crystal, symmetry, system, theory, remark, highest Γ-point phonon frequency [cm⁻¹], experiment
3C-AlN, -, "+3.6% shear, axes [001] and [110]", BEEF-vdW, without LO-TO splitting, 654, "AlN (F-43m): highest zone-centre phonon 646 cm⁻¹ (film, infrared spectroscopic ellipsometry)"
CaIr₂Zr₂, "I4/mmm, tetragonal", under biaxial strain of +3% in the (001) plane, GGA-PBEsol, without LO-TO splitting, 230, -
1T-PtS2, P-3m1, +1.5% biaxial strain in the (10-10) plane, rVV10, without LO-TO splitting, 315, "PtS2 (P-3m1): highest zone-centre phonon 343 cm⁻¹ (film, Raman)"
CdSiCl6, R-3, -, r²SCAN, without LO-TO splitting, 368, -